| formula | symmetry | case | method | result | lab value |
|---|---|---|---|---|---|
| fluorite-type PtGa₂ | Fm3̄m | - | PBEsol | enthalpy of formation -0.55 eV/atom | - |
| alpha-Fe | - | - | PBE | density ρ 8.127 g cm⁻³; nearest-neighbor distance averaged over all atoms 2.457 Å; lattice constant a 2.837 Å; average Fe-site bond length (8 nearest neighbors) 2.457 Å | density = 7870 kg/m³, or 7.87 g/cm³ (at STP), a = 2.867 Å (bcc, 298 K, X-ray diffraction) |
| monoclinic OsFeSb₃As | Pm | uniaxial ε_[010] = +3%, ε_⊥ = 0 | PBEsol | DOS within ~0.2 eV of E_F 0.444 states/eV per atom; ΔE vs. the undeformed cell 11.34 meV atom⁻¹; stress along the uniaxial loading direction (positive for tension) 5.834 GPa | - |
| tolbachite (CuCl₂) | - | - | rev-vdW-DF2 | largest local spin magnetic moment μ_spin 0.478 Bohr magnetons | ordered moment = 0.5 μB (for Cu, at 2 K, by neutron diffraction, on a powder) |
| orthorhombic ordered Ge₀.₂₅Si₀.₇₅ | Pmn2₁ | +3% equibiaxial strain in (010), other strain components zero | PBEsol | softest optical mode frequency at q = 0 (negative if unstable) 97.34 cm^-1 | - |
| tetragonal Pb₂SnTiO₆ | P4/mmm | - | SevenNet-l3i5 (machine-learned potential) | C44 72.40 GPa | - |
| orthorhombic RuIr₂TaO₈ | Cmm2 | - | LAK | magnetic moment per atom 0.08 μB/atom | - |
| trigonal Zn₃P₂ | P3̄m1 | - | r2SCAN+D3(BJ) | DOS within ~0.2 eV of E_F 0.148 states/eV per atom | - |